Formula; Symmetry; System; measured; Theory; Remark; Result
Ti3Al2N2; R-3m; -; -; r2SCAN+rVV10; -; bulk modulus 167 GPa
ThSi; #62; -; -; r2SCAN+rVV10; -; total magnetic moment per atom 0.00 Bohr magnetons per atom
NaNd12Te14; Pmma; no spin; -; r2SCAN+rVV10; 4f levels left out; theoretical electronic band gap 0.00 eV
CuCrO2; #166; -; band gap 3.2 eV; hybrid DFT (HSE06); -; theoretical electronic band gap 3.27 eV
Ca8Y2Ni16GeSi3; #14; -; -; DFT (r2SCAN); -; "density ρ 5.71 g/cm3; energy above the lowest-energy combination of other phases 81 meV/atom; cohesive energy Ec 4.25 eV atom⁻¹; density of states at the Fermi level 0.56 per eV per atom"
Zr4Mn3Fe3CoRu; #156; -; -; DFT (r2SCAN); -; mean energy for a set of vacant lattice sites 2.57 eV
IrPt4Cu9Ga2; #123; (221) surface plane; -; DFT (r2SCAN); on (221), next to Ir; "kinetic barrier to dissociative adsorption of CH4 gas with the r2SCAN meta-GGA 0.23 eV; CH4 dissociation barrier relative to the adsorbed molecule at the r2SCAN level 0.31 eV; ETS for CH4 dissociation in r2SCAN 0.23 eV"
GdNiO3; #62; -; saturation moment per atom 1.5 μB (powder, in a saturating field, 2 K, magnetization to 14 T); DFT (r2SCAN); the magnetic order is undecided; "maximum on-site magnetic moment 6.86 μ_B; Js 1.74 T; absolute value of the spin polarization at EF 100 %; E(lowest non-FM order) − E(FM) 1 meV per magnetic atom"
Sc2Ta2Ni2Pt3; #139; neutral nickel vacancy, μ_Ni at the Ni-rich limit; -; DFT (r2SCAN); -; energy of formation 1.75 eV
Ba12HfO8(O2)6; I4/mmm; -; -; hybrid DFT (HSE06); -; "theoretical lowest direct bandgap 3.37 eV; theoretical band-gap energy (incl. SOC) 3.09 eV"
Ga2SiS2; #164; -; -; r2SCAN+D4; -; bulk modulus 38 GPa
Ge17P6Te3; R-3c; -; -; r2SCAN+rVV10; -; theoretical lowest direct bandgap 0.16 eV